Simulation summary

PBEsol run on titanium niobium nitride Ti2NbN3 in #71, (001)-oriented surface, 4.5 Å thick layer finished: mean distance to the closest neighbouring atom = 2.067 Å, slab thickness between the outermost nuclei = 3.022 Å, minimum nearest-neighbour distance = 2.003 Å
LDA run on titanium nickel silicide TiNiSi2 in #31, (100)-oriented surface, 5.7 Å thick layer finished: electronic DOS in a window of about ±0.2 eV centered on the Fermi energy = 0.712 states/eV per atom
PBE run on palladium(111) surface, 17.9 Å thick layer finished: WF = 5.25 eV; vs experiment: work function 5.55 eV ((111) face)
SevenNet-l3i5 (machine-learned potential) run on As2 Ga1 In3 P2 in #156, neutral Ga self-interstitial (Ga_i), 32-atom supercell, referenced to the pure elements finished: defect formation enthalpy ΔHf = 1.39 eV
HSE06 run on rosiaite-type strontium metaantimonate finished: calculated direct band gap = 4.567 eV
PBE run on Nb-Ru-Al compound NbRu2Al in #225, (110)-oriented surface, 6.6 Å thick layer finished: WF = 4.52 eV
SevenNet-0 (machine-learned potential) run on Hf-Pt-Bi compound HfPtBi in #107 finished: formation energy from the elements = -0.55 eV per atom
LDA run on SiS2 in P21/c, sheet, 2 layers (remark: doubtful) finished: CBM effective mass = 0.98 m₀